DFT results

| formula | symmetry | case | observed | theory | remark | result |
|---|---|---|---|---|---|---|
| AlCu2InO4 (11-20) surface | R-3m | thickness t = 7.7 Å | - | r2SCAN meta-GGA | - | ionization potential 4.5 eV |
| SnGeSi2O8 | Pm | - | - | HSE06@PBE | - | computed band gap 4.2 eV |
| CoCu4 | C2/m | - | - | EAM (force field) | - | volume 12 Å³ per atom |
| ZrSn3Se8 | P-3m1 | sheet, 1 layer | - | optB88-vdW | - | ionization potential 6.3 eV |
| orthorhombic zinc monoarsenide (010) surface | - | thickness t = 11.0 Å | - | DFT (PBE) | - | mean distance to the nearest neighbour 2.475 Å; distance between the film's outermost nuclei 9.089 Å; shortest distance between two atoms 2.449 Å |
| C15 HfV2 | - | - | - | SCAN | - | density of states within about 0.4 eV of the Fermi level 2.056 states/eV per atom |
| HfSSe5Sn2 | - | sheet | - | HSE06 hybrid DFT | - | electron affinity 5.3 eV |
| MoO6W | P4mm | Mo-site vanadium, substituted fraction x = 1/4 | - | DFT (PBE) | - | lattice constant a 5.289 Å; lattice constant c 4.135 Å; mean distance from the doped site to its 5 nearest neighbours 1.827 Å; change in volume per atom -0.226 % |
| Cd4S3Se3Zn2 | P3m1 | point defect V_Se^0 (next to 1 Cd and 3 Zn), 36 atoms per supercell | - | DFT (PBEsol) | - | mean outward shift of the defect site's first shell of neighbours -0.054 Å; largest shift of a host atom 0.835 Å |
| CrAu7 | Fm-3m | neutral Au vacancy (next to 12 Au), 32-atom cell | - | DFT-LDA | - | density of states within about 0.4 eV of the Fermi level 0.339 states/eV per atom; spin polarisation near the Fermi level 10.00 %; net spin moment of the cell 17.6 μB; largest spin moment on one atom 3.775 μB |
| GeSi4 | Imma | point defect In_Ge, substituted fraction x = 1/6 | - | PET-OMat-S (machine-learned potential) | - | substitution energy 1.2 eV |
| S4TaZr | P2/m | sheet, 4 monolayers | - | PBE+D3(BJ) | - | mean distance to the nearest neighbour 2.484 Å; height between the outermost atoms 20.28 Å; mean spacing of the layers 5.740 Å |
| MoSSe | Pnma | sheet, 2 monolayers | - | rVV10 | - | computed smallest direct gap 1.440 eV |
| ScSi2Sn2Sr | Amm2 | - | - | DFT (PBEsol) | - | density of states within about 0.2 eV of the Fermi level 0.432 states/eV per atom |
| Hf2S3Se | P3m1 | point defect V_Se^0, 24 atoms per supercell | - | DFT (PBEsol) | - | largest spin moment on one atom 0.001 μB |
| MgNbO6Ta | P-421m | point defect V_Mg^0, 36 atoms per supercell | - | DFT (PBEsol) | - | mean outward shift of the defect site's first shell of neighbours 0.095 Å; largest shift of a host atom 0.146 Å |
| As4Ga2In3P (11-20) surface | R3m | thickness t = 4.2 Å | - | vdW-DF | doubtful: it includes the strain energy of another functional's geometry | surface energy 0.4 J/m² |
| orthorhombic GeS | Pnma | sheet, 2 layers | GeS (Pnma): electron affinity = 4.11 eV (photoemission ionisation energy minus band gap) | DFT (PBEsol) | - | electron affinity 3.5 eV |
| SeTe3TiZr | - | sheet | - | SevenNet-0 (machine-learned potential) | - | formation energy -0.9 eV per atom |
| Mg4NaSc | F-43m | point defect C_i^0, 24-atom cell, μi = μi(pure element) | - | DFT (PBEsol) | - | formation energy 0.9 eV |
| K2PtS2 | Immm | (010) surface, 6.9 Å film | - | DFT-LDA | - | ionization potential 4.1 eV |
| BiSbSeTe2 | P1 | point defect V_Se^0 (next to 2 Bi and 1 Sb), 30-atom cell, μi = μi(pure element) | - | r2SCAN+D3(BJ) | doubtful: it includes the strain energy of another functional's geometry | formation energy 1.7 eV |
| rock-salt PbTe | Fm-3m | (110) surface, 13.9 Å film | - | r2SCAN meta-GGA | doubtful: it includes the strain energy of another functional's geometry | surface energy 0.3 J/m² |
| NiPt (100) surface | C2/m | thickness t = 8.7 Å | - | DFT (PBE) | - | work function 5.4 eV |